Calculated properties

LDA predicts that an isolated sheet of BiSbSe3 has an ionization potential of 5.85 eV.
PBEsol gives Mg2CdP2 (P-4m2) a density of states within about 0.4 eV of the Fermi level of 0.112 states/eV per atom.
PET-OMAD-S+D3(BJ) (machine-learned potential) gives an isolated sheet of InGaSeTe (parallel-stacked bilayer, Se on top of Ga) a binding energy of the two layers of 0.502 J/m².
SCAN gives RbKNb2O6 (P4mm) (1/1 superlattice) (remark: doubtful) a hole mass (harmonic mean over directions) of 1.626 m_e.
LDA gives an isolated sheet of TaS2 a density of states within about 0.2 eV of the Fermi level of 0.507 states/eV per atom.
PET-OMat-S (machine-learned potential) predicts that an isolated sheet of MoTe2 (remark: doubtful: it includes the strain energy of another functional's geometry) has a formation energy of -0.28 eV/atom.
PBE gives In2Al2PNSb2 (P3m1) (2/2 superlattice) a density of 4.678 g/cm³, a mean distance to the nearest neighbour of 2.349 Å, a lattice constant a of 4.151 Å, a lattice constant c of 27.22 Å, a mean distance from N to its nearest neighbour of 1.868 Å and a mean distance from P to its nearest neighbour of 2.382 Å.
optB88-vdW predicts that In4AlGaAs4Sb2 (P3m1) (1 + 1 superlattice) (remark: doubtful: it includes the strain energy of another functional's geometry) has a formation energy of -0.20 eV/atom.
PBE gives Ba3SrBiSb (Pmmm) (2 + 2 superlattice) a formation energy of -0.83 eV/atom.
r²SCAN+rVV10 predicts that an isolated sheet of Bi2Te2S (bilayer, one layer rotated by 180°, Te directly above Te) has a calculated smallest direct gap of 1.232 eV.
HSE06 predicts that a sheet of Cd2PCl (two layers, parallel, Cd over a hollow) (remark: doubtful) has an ionization potential of 4.82 eV.
PET-OMat-S (machine-learned potential) gives Al6SnAu (P4/nmm) (2/2 superlattice) a formation energy of 0.01 eV/atom.
PBEsol gives an isolated sheet of HfSSe (bilayer, one layer rotated by 180°, S directly above S) (remark: doubtful) an ionization potential of 5.69 eV.
HSE06 gives an isolated sheet of PbHgTe2 (parallel-stacked bilayer, Te on top of Hg) (remark: doubtful: the k-mesh, or the interpolation on it, may be too coarse) a calculated smallest direct gap of 0.873 eV.
r2SCAN predicts that SrCd2As2 (P-3m1) has a density of 5.914 g/cm³, a mean distance to the nearest neighbour of 2.824 Å, a lattice constant a of 4.483 Å, a lattice constant c of 7.457 Å and a mean distance from Sr to its 6 nearest neighbours of 3.194 Å. Experiment gives SrCd2As2 (P-3m1) a = 4.46, c = 7.42 Å.
PBE+D3(BJ) predicts that an isolated sheet of Sc2SeTe2 has a calculated smallest direct gap of 1.063 eV.
MACE-MPA-0+D3(BJ) (machine-learned potential) predicts that a sheet of Sb2Te3 (two layers, parallel, Te over Sb) has a binding energy of the two layers of 0.455 J/m².
PBE predicts that Ti2TaNbRu4 (P4/mmm) (1/1 superlattice) has a volume of 15.3 Å³/atom.
LDA predicts that PdPtTe2Se2 (P3m1) (1/1 superlattice) (remark: doubtful: it includes the strain energy of another functional's geometry) has a formation energy of -0.39 eV/atom.
rev-vdW-DF2 gives a sheet of VTe2 an electron affinity of 5.13 eV.
PET-OMAD-S (machine-learned potential) gives B4AsPSb2 (R3m) (1/1 superlattice) a shear modulus (Hill average) of 83.32 GPa, a Young's modulus (Hill average) of 203.2 GPa, an elastic constant C11 of 234.6 GPa, an elastic constant C12 of 62.87 GPa, an elastic constant C13 of 57.69 GPa and an elastic constant C33 of 262.1 GPa.
MACE-MPA-0 (machine-learned potential) gives AgAuCuIn (Pmm2) (1/1 superlattice) a volume of 17.7 Å³/atom.
r²SCAN+D3(BJ) gives an isolated sheet of SnSe2 an ionization potential of 6.33 eV.
LDA (VWN) gives IrPt (R-3m) (1/1 superlattice) a resistivity times mean free path, ρλ (along c) of 3.888 10⁻¹⁶ Ω m².
PBEsol gives FeMnB2 (Pmn2_1) a density of states within about 0.4 eV of the Fermi level of 0.594 states/eV per atom, a spin polarisation near the Fermi level of -40.02 % and a largest spin moment on one atom of 1.776 μB.
PBEsol predicts that FeCoPt2Pd2Ni2 (Pmmm) (2/2 superlattice) has a density of states within about 0.4 eV of the Fermi level of 1.203 states/eV per atom, a spin polarisation near the Fermi level of -59.10 % and a largest spin moment on one atom of 3.175 μB.
LDA predicts that Zr3Nb3Hg2 (R32) (1/1 superlattice) has a volume of 18.9 Å³/atom.
PBE+D3 gives AlGaAs2 (P3m1) (3 + 3 superlattice) a hole mass (harmonic mean over directions) of 0.185 m_e.
MACE-MPA-0 (machine-learned potential) predicts that TaCuS2 (P6_3mc) has a formation energy of -0.78 eV/atom.
PBEsol gives BaLaAl2Si2 (P6mm) (1/1 superlattice) a density of 4.243 g/cm³, a mean distance to the nearest neighbour of 2.789 Å, a lattice constant a of 4.347 Å, a lattice constant c of 9.239 Å, a mean distance from Si to its 3 nearest neighbours of 2.510 Å and a mean distance from Al to its 3 nearest neighbours of 2.510 Å.
PBE gives Li2CuAgF4 (P-3m1) (2/2 superlattice) a density of states within about 0.4 eV of the Fermi level of 0.219 states/eV per atom.
PBE gives VW (P4/nmm) (2 + 2 superlattice) a density of 13.20 g/cm³, a mean distance to the nearest neighbour of 2.659 Å, a lattice constant a of 3.097 Å, a lattice constant c of 6.160 Å, a mean distance from V to its 8 nearest neighbours of 2.659 Å and a mean distance from W to its 8 nearest neighbours of 2.696 Å.